Calculated properties

Formula; Space group; System; Method; Remark; Result; lab value
gallium(III) phosphide; -; -2% equibiaxial strain in (110); GGA-PBEsol; -; volume 19.5 Å³ per atom; unstrained GaP (F-43m): volume 20.24 Å³/atom (diffraction)
Ag3Cu2NiSn2; Pmm2; -; MS2; doubtful: it includes the strain energy of another functional's geometry; formation energy 0.01 eV per atom; -
Sn3CaSr2O9; P4/mmm; 4.5 GPa; GGA-PBEsol; doubtful; hole mass (harmonic mean over directions) 0.995 m_e; -
sodium disulfide; F-43m; -; SevenNet-l3i5 (machine-learned potential); -; energy relative to the P-62m structure 640.1 meV/atom; -
stannic oxide; P3121; -; r2SCAN+D3(BJ); -; volume 15.9 Å³ per atom; SnO2 (P42/mnm): volume 11.92 Å³/atom (diffraction)
PbFCl-type bismuthyl bromide; -; ε_[100] = +1.5%, uniaxial; optB88-vdW; -; "energy relative to the unstrained cell 1.092 meV/atom; uniaxial stress, positive in tension 1.126 GPa"; -
calcium titanium oxide; P4mm; -; GGA-PBE; -; formation energy -3.12 eV per atom; CaTiO3 (Pnma): formation enthalpy -1658.5 kJ/mol (298 K)
ordered W0.5Mo0.5STe; P-6m2; -; HSE; doubtful: the step to a band edge, which was taken from another method's bands, may not hold here; calculated band gap 0.00 eV; -
vacancy-ordered double perovskite cesium hexaiodoplatinate; -; -; GGA-PBE; -; volume 45.3 Å³ per atom; volume 40.73 Å³/atom (diffraction)
HFeSe2; Pnnm; +1.6% equibiaxial strain in (001); GGA-PBEsol; -; "density of states within about 0.2 eV of the Fermi level 0.497 states/eV per atom; spin polarisation near the Fermi level -1.07 %; largest spin moment on one atom 0.754 μB; energy relative to the unstrained cell 4.471 meV/atom; mean in-plane stress, positive in tension 3.137 GPa"; -
Bi2In2Cu3Co3; Pmm2; -; r²SCAN; -; "density of states within about 0.2 eV of the Fermi level 0.417 states/eV per atom; spin polarisation near the Fermi level -35.73 %; largest spin moment on one atom 1.554 μB"; -
boron nitride; Fmm2; 4 GPa; DFT-LDA; -; lowest optical phonon at the zone centre (negative if imaginary) 732.0 cm⁻¹; -
ordered Sn0.25Si1.25Ge0.5C; P3m1; -; PET-OMat-S (machine-learned potential); -; volume 14.5 Å³ per atom; -
AlGa2N3; P3m1; -; HSE06@PBE; -; calculated band gap 3.91 eV; AlGa2N3 (alloy, P63mc): band gap 4.09 eV (film, photoluminescence peak)
cubic BZO; -; using the SrZrO3 cell parameters; GGA-PBE; -; mean electron effective mass 0.48 electron masses; -
ordered LiCd0.5Zn0.5P; R3m; ε_biax = +2% in the (0001) plane, all other strains zero; GGA-PBEsol; -; "mean distance to the nearest neighbour 2.506 Å; shortest distance from P to its first shell of neighbours 2.441 Å; longest distance from P to its first shell of neighbours 2.687 Å"; -
Ni12Fe3Mn; P4/mmm; ε_biax = +1.6% in the (001) plane, all other strains zero; GGA-PBEsol; -; net magnetic moment 1.22 μB per atom; -
titanium disilicide; Immm; -; DFT-LDA; -; volume 13.6 Å³ per atom; TiSi2 (Fddd): volume 14.14 Å³/atom (diffraction)
La3Si2N3O4; Immm; +1.5% equibiaxial strain in (001); vdW-DF-cx; -; mean electron effective mass 0.51 electron masses; -
herzenbergite (tin(II) sulfide); -; -; rVV10; -; calculated smallest direct gap 1.077 eV; smallest direct gap 1.23 eV (20 K, photoreflectance)
ordered GaTe0.5Se0.5; R-3m; +2% equibiaxial strain in (11-20); GGA-PBEsol; -; calculated band gap 0.00 eV; GaTe0.5Se0.5 (alloy, monoclinic, C2/m): band gap 1.8 eV (nanostructure, photoluminescence)
Ni3W2Si Laves phase; -; ε = -1.5% along [0001], all other strain components zero; GGA-PBEsol; -; density of states within about 0.4 eV of the Fermi level 0.942 states/eV per atom; -
CuPt-ordered In2PAs; R3m; -1% biaxial strain in the (0001) plane; GGA-PBEsol; -; "energy relative to the unstrained cell 2.466 meV/atom; mean in-plane stress, positive in tension -1.314 GPa"; -
AlGa5As6; P3m1; +1.2% equibiaxial strain in (0001); GGA-PBEsol; -; strain normal to the (0001) plane -0.548 %; -
BiFeTe3; Pm-3m; -; PET-OMat-S (machine-learned potential); -; formation energy 0.28 eV per atom; -
ScLaBr4Cl2; Pm; -; r²SCAN; -; "lattice constant a 8.599 Å; lattice constant b 3.783 Å; lattice constant c 8.758 Å; density 3.744 g/cm³; mean distance to the nearest neighbour 2.790 Å; β of the conventional cell 116.6 °"; -
SiGe; I-4m2; on the lattice of SiSn; GGA-PBE; -; "mean distance to the nearest neighbour 2.788 Å; mean distance from the Ge site to its 6 nearest neighbours 2.874 Å"; -
B2 TiRh; Pm-3m; -; LAK; -; volume 15.4 Å³ per atom; TiRh (P4/mmm): volume 14.95 Å³/atom (diffraction)
RuNbO4; Cmmm; -; GGA-PBEsol; -; "lattice constant a 6.497 Å; lattice constant b 6.598 Å; lattice constant c 3.092 Å; density 6.464 g/cm³; mean distance to the nearest neighbour 1.997 Å; shortest distance from Nb to its first shell of neighbours 1.994 Å"; -
caesium lead iodide; Pm-3m; using the CsPbBr3 cell parameters; r2SCAN+D3(BJ); -; hole mass (harmonic mean over directions) 0.056 m_e; -
ordered InP0.75As0.25; Amm2; ε_[001] = -2%, uniaxial; GGA-PBEsol; -; "longest distance from As to its first shell of neighbours 2.607 Å; mean transverse strain 0.728 %"; -
Ni3Pd3CoMn; P-4m2; -3% equibiaxial strain in (001); GGA-PBE; -; "lattice constant a 3.616 Å; lattice constant c 7.787 Å; density 9.934 g/cm³; mean distance to the nearest neighbour 2.550 Å; shortest distance from Pd to its first shell of neighbours 2.557 Å; longest distance from Pd to its first shell of neighbours 2.775 Å"; -